C12H17NO4S (#4) was studied in r2SCAN+rVV10, where its formation energy per atom equals -0.3 eV atom⁻¹.
Within DFT-r2SCAN, Ra2GdTaO6 (Fm-3m) is found to have a formation energy per atom of -3.4 eV atom⁻¹.
MnCr2VTe6 (R3) was studied in r2SCAN+rVV10, where its formation energy per atom equals -0.4 eV atom⁻¹.
Ti12CuZn3 (#123) was studied in DFT-r2SCAN, where its formation energy per atom equals -0.1 eV atom⁻¹.
Ca2Pd2Ag (#15) was studied in DFT-r2SCAN, where its formation energy per atom equals -0.6 eV atom⁻¹.
In2Ti2O7 (#12) was studied in DFT-r2SCAN, where its formation energy per atom equals -2.6 eV atom⁻¹.
Within DFT-r2SCAN, ErPt4In (#216) is found to have a formation energy per atom of -0.9 eV atom⁻¹.
Within r2SCAN+rVV10, SrAg2PbBr6 (#148) is found to have a formation energy per atom of -1.2 eV atom⁻¹.
LaRh2SbP (#129) was studied in DFT-r2SCAN, where its formation energy per atom equals -1.1 eV atom⁻¹.
Within DFT-r2SCAN, Li2SrRu2O7 (#139) is found to have a formation energy per atom of -1.8 eV atom⁻¹.
Within DFT-r2SCAN, Ti2Pt2InSb (I-42d) is found to have a formation energy per atom of -0.9 eV atom⁻¹.
ordered Mg0.5Zn0.5S (#31) was studied in DFT-r2SCAN, where its formation energy per atom equals -1.3 eV atom⁻¹.
Ag6AuIn2 (#12) was studied in DFT-r2SCAN, where its formation energy per atom equals -0.1 eV atom⁻¹.
Within DFT-r2SCAN, NH4CsBr2 (#141) is found to have a formation energy per atom of -0.9 eV atom⁻¹.
Fe2Pt5Ga (#55) was studied in DFT-r2SCAN, where its formation energy per atom equals -0.4 eV atom⁻¹.
RbCu2RhCl8 (P-3) was studied in r2SCAN+rVV10, where its formation energy per atom equals -1.0 eV atom⁻¹.
Within r2SCAN+rVV10, CsHg2AuBr8 (#2) is found to have a formation energy per atom of -0.7 eV atom⁻¹.
Ba6PI3Br2 (#12) was studied in r2SCAN+rVV10, where its formation energy per atom equals -1.7 eV atom⁻¹.
Within r2SCAN+rVV10, KTlPu2Cl8 (#10) is found to have a formation energy per atom of -2.2 eV atom⁻¹.
Ac2MgNpS6 (#14) was studied in r2SCAN+rVV10, where its formation energy per atom equals -2.2 eV atom⁻¹.
Within DFT-r2SCAN, Fe2CuZn (#35) is found to have a formation energy per atom of 0.0 eV atom⁻¹.
Ta2NiTe5 (Cmcm) was studied in r2SCAN+rVV10, where its formation energy per atom equals -0.4 eV atom⁻¹.
C14H12N2S4 (P21/c) was studied in r2SCAN+rVV10, where its formation energy per atom equals 0.0 eV atom⁻¹.
HfZrNiP (#11) was studied in DFT-r2SCAN, where its formation energy per atom equals -1.1 eV atom⁻¹.
SrNpO2(SeO3)2 (#2) was studied in DFT-r2SCAN, where its formation energy per atom equals -2.1 eV atom⁻¹.
Within r2SCAN+rVV10, TaSe2 (#6) is found to have a formation energy per atom of -0.9 eV atom⁻¹.
Within DFT-r2SCAN, IrZn5 (Cmmm) is found to have a formation energy per atom of -0.2 eV atom⁻¹.
Within DFT-r2SCAN, Cr3Ga (#225) is found to have a formation energy per atom of -0.1 eV atom⁻¹. Experimentally, Cr3Ga (Pm-3n) has a formation enthalpy of -47.1 kJ/mol (give or take 0.019, by high-temperature direct synthesis calorimetry).
Within DFT-r2SCAN, Sr4Au2Zn (R-3m) is found to have a formation energy per atom of -0.5 eV atom⁻¹.
Within DFT-r2SCAN, LiCu2F4 (P21/m) is found to have a formation energy per atom of -2.0 eV atom⁻¹.
Within DFT-r2SCAN, Sc3ZrGa12 (P4/mmm) is found to have a formation energy per atom of -0.5 eV atom⁻¹.
La2RhPd3Ge4 (#115) was studied in DFT-r2SCAN, where its formation energy per atom equals -0.9 eV atom⁻¹.